Calculated properties

Compound, Space group, Case, Method, Calculated band gap [eV], lab value
CuAu-ordered In0.5Ga0.5P, "P-4m2, tetragonal", -, HSE06@PBE, 1.77, In0.5Ga0.5P (phase not stated): band gap 1.8 eV
BN, "P-6m2, hexagonal", at 6 GPa, GW (G0W0 from PBE), 5.74, BN (P-6m2) at ambient pressure: optical gap 6.04 eV (deep-UV cryogenic micro-photoluminescence of the exciton)
B2NAs, "P-4m2, tetragonal", -1% biaxial strain in the (001) plane, hybrid DFT (HSE06), 0.76, -
MgZnS2, P-4m2, -, hybrid DFT (HSE06), 3.87, -
zinc-blende GaAs, F-43m, -3% biaxial strain in the (111) plane, r²SCANh, 1.62, "unstrained GaAs (zincblende, F-43m): band gap 1.42 eV (297 K, earlier measurement quoted from literature)"
zinc-blende BeS, -, "+1% uniaxial strain along [110], other dimensions held", DFT (LDA), 2.79, unstrained BeS (F-43m): band gap 5.5 eV
rock-salt PbTe, Fm-3m, -, B3LYP, 1.70, "band gap 0.31 eV (cubic, 298 K)"
Li8TeO3, "Pm-3m, cubic", -, PBE0@PBE, 3.52, -
bcc Mo, -, +1.5% shear strain between [001] and [110], DFT (r2SCAN), 0.00, "unstrained Mo (Im-3m): band gap 0 eV (a metal, no gap)"
Li3Sb, Fm-3m, +0.5% uniaxial strain along [111], HSE06@PBE, 1.20, "unstrained Li3Sb (β, Fm-3m): band gap 1.25 eV"
rock-salt ZnO, Fm-3m, at 12 GPa, GW (G0W0 from PBE), 2.56, ZnO (phase not stated) at ambient pressure: band gap 3.35 eV (bulk literature value)
ordered Sc0.5Ga0.5N, "R-3m, rhombohedral", at 16 GPa, GW (G0W0 from PBE), 2.56, -
graphite (C), "P6_3/mmc, hexagonal", at 4 GPa, LDA (VWN), 0.00, "C (graphite, P63/mmc) at ambient pressure: band gap 0.0 eV (0 K)"
ordered Nb0.5Ta0.5N, "P-3m1, trigonal", -, DFT-PBEsol, 0.00, -
half-Heusler ZrCoSb, F-43m, -, GW (G0W0 from PBE), 1.33, -
m-LaNbO4, -, -, PBE0@PBE, 6.30, "optical gap 4.35 eV (from a fit that allows for excitons, at an unstated temperature, by diffuse reflectance, on a powder)"
B2NP, "P-4m2, tetragonal", +3% uniaxial strain along [001], GW (G0W0 from LDA), 1.74, -
cubic BAs, F-43m, +3% biaxial strain in the (001) plane, HSE06+D3(BJ), 1.21, "unstrained BAs (zincblende, F-43m): band gap 1.83 eV (single crystal, UV-Vis transmission)"
SrMg2Sb2, "P-3m1, trigonal", on the lattice of SrMg2Bi2, r²SCAN+D3(BJ), 1.34, -
LaCu2, P6/mmm, -, PW91, 0.00, -
Al2PSb, P3m1, -1.5% biaxial strain in the (0001) plane, GW (G0W0 from PBE), 0.95, -
BaAlGeH, P3m1, at 2 GPa, hybrid DFT (HSE06), 1.21, -
Zr2RuN, "P6_3/mmc, hexagonal", on the lattice of Zr2RuC, AM05, 0.00, -
ordered Ga0.5Al0.5N, "P3m1, trigonal", "+3% biaxial strain in the (0001) plane, other dimensions held", GW (G0W0 from PBE), 3.75, -
cubic perovskite CsHgF3, -, -, HSE06@PBE, 2.58, -
GaBP2, "P-4m2, tetragonal", -1% biaxial strain in the (001) plane, B3PW91, 1.36, -
Ga2AlN3, "P3m1, trigonal", -, HSE06@PBE, 3.62, "Ga2AlN3 (alloy, P63mc): band gap 4.09 eV (film, photoluminescence peak)"
TaNb2C3, "P-3m1, trigonal", -, DFT (r2SCAN), 0.00, -
LuPtSb, "F-43m, cubic", on the lattice of LuNiSb, mBJ, 0.79, -
TiAs, P63/mmc, on the lattice of TiS, DFT-PBEsol, 0.00, -
TiVRu2, "Fm-3m, cubic", -, LAK, 0.00, -
AlBN2, "P3m1, trigonal", -, HSEsol, 5.37, -